When Mg4Se3Te in Cm (-0.5% [010] uniaxial strain) is calculated with r²SCAN, the unit cell dimension a is 15.83 Å, the b lattice parameter is 4.292 Å, the lattice constant c is 7.472 Å, the ρ is 3.423 g/cm^3, the average nearest-neighbor distance ⟨dNN⟩ is 2.602 Å and the shortest Mg–X distance (X in the first shell) is 2.568 Å.

Measurements on PbO2 (tetragonal, P42/mnm) at ambient pressure find a density of 9.37 g/cm³. When PbO2 (lead(IV) oxide) in C2/m (at 6 GPa) is calculated with r²SCAN, the unit cell dimension a is 16.28 Å, the b lattice parameter is 3.453 Å, the lattice constant c is 4.180 Å, the ρ is 10.46 g/cm^3, the average nearest-neighbor distance ⟨dNN⟩ is 2.168 Å and the shortest Pb–X distance (X in the first shell) is 2.134 Å.

When Sc3SbTe2 in Immm is calculated with r²SCAN, the unit cell dimension a is 4.165 Å, the b lattice parameter is 5.874 Å, the lattice constant c is 12.52 Å, the ρ is 5.548 g/cm^3 and the average nearest-neighbor distance ⟨dNN⟩ is 2.904 Å.

When InGa2Al3As4Sb2 in Cm is calculated with r²SCAN, the unit cell dimension a is 15.50 Å, the b lattice parameter is 4.167 Å, the lattice constant c is 9.956 Å, the ρ is 4.716 g/cm^3, the average nearest-neighbor distance ⟨dNN⟩ is 2.511 Å and the cell angle beta (conventional cell) is 105.9 degrees.

We ran r2SCAN+D3(BJ) on TiMo3S2Se6 in P3m1 (-4.5% equibiaxial strain in (0001)) and found that its unit cell dimension a is 3.156 Å, its lattice constant c is 26.03 Å, its ρ is 6.458 g/cm^3, its average nearest-neighbor distance ⟨dNN⟩ is 2.461 Å, its shortest Ti–X distance (X in the first shell) is 2.489 Å and its longest Ti bond length in the first coordination shell is 2.493 Å.

We ran GGA-PBEsol on PdAg in Pmma and found that its unit cell dimension a is 4.607 Å, its b lattice parameter is 2.785 Å, its lattice constant c is 4.848 Å, its ρ is 11.44 g/cm^3 and its average nearest-neighbor distance ⟨dNN⟩ is 2.780 Å.

We ran r²SCAN on Zr3Te2Se in R32 and found that its unit cell dimension a is 6.472 Å, its lattice constant c is 11.38 Å, its ρ is 7.336 g/cm^3 and its average nearest-neighbor distance ⟨dNN⟩ is 2.854 Å.

When LaCo2Ge2 (I4/mmm) is measured, a = 4.11, c = 10.26 Å (powder X-ray diffraction). When LaCo2Ge2 in I4/mmm is calculated with r²SCAN, the unit cell dimension a is 4.026 Å, the lattice constant c is 10.49 Å, the ρ is 7.854 g/cm^3 and the average nearest-neighbor distance ⟨dNN⟩ is 2.506 Å.

In the lab, CsAuSe (Cmcm) shows a = 7.165, b = 8.625, c = 6.862 Å (diffraction, on the paper's own axes). We ran r²SCAN on CsAuSe in Cmcm and found that its unit cell dimension a is 7.244 Å, its b lattice parameter is 8.704 Å, its lattice constant c is 7.020 Å, its ρ is 6.135 g/cm^3 and its average nearest-neighbor distance ⟨dNN⟩ is 2.843 Å.

When InGa4Al2P7 in R3m is calculated with r²SCAN, the unit cell dimension a is 3.904 Å, the lattice constant c is 67.12 Å, the ρ is 3.737 g/cm^3 and the average nearest-neighbor distance ⟨dNN⟩ is 2.373 Å.

We ran r²SCAN on Co3Al2B2 in Cmmm and found that its unit cell dimension a is 2.900 Å, its b lattice parameter is 16.73 Å, its lattice constant c is 2.764 Å, its ρ is 6.252 g/cm^3 and its average nearest-neighbor distance ⟨dNN⟩ is 2.103 Å.

When In3GaTeS3 in Pm is calculated with r²SCAN, the unit cell dimension a is 4.898 Å, the b lattice parameter is 4.003 Å, the lattice constant c is 10.68 Å, the ρ is 5.059 g/cm^3, the average nearest-neighbor distance ⟨dNN⟩ is 2.514 Å and the cell angle beta (conventional cell) is 90.81 degrees.

We ran r²SCAN on Ti3CoRh2 in P4/mmm (remark: doubtful: the run may have ended in a false, metastable or unconverged electronic or spin state) and found that its unit cell dimension a is 2.976 Å, its lattice constant c is 9.683 Å and its mean bond length at the Co site for 8-fold coordination is 2.588 Å.

When CoNiGeSi3 in R3m (-0.8% [0001] uniaxial strain) is calculated with r²SCAN, the unit cell dimension a is 3.820 Å, the lattice constant c is 18.66 Å, the ρ is 5.798 g/cm^3, the average nearest-neighbor distance ⟨dNN⟩ is 2.297 Å, the shortest Ni–X distance (X in the first shell) is 2.332 Å and the longest Ni bond length in the first coordination shell is 2.457 Å.

We ran GGA-PBEsol on Cu2GaAlTe4 in I-4 and found that its unit cell dimension a is 5.994 Å, its lattice constant c is 11.95 Å, its ρ is 5.679 g/cm^3 and its average nearest-neighbor distance ⟨dNN⟩ is 2.569 Å.

We ran HSE on HgAl2SeTe3 in P1 and found that its unit cell dimension a is 6.121 Å, its b lattice parameter is 6.153 Å, its lattice constant c is 7.195 Å, its ρ is 5.441 g/cm^3 and its average nearest-neighbor distance ⟨dNN⟩ is 2.555 Å.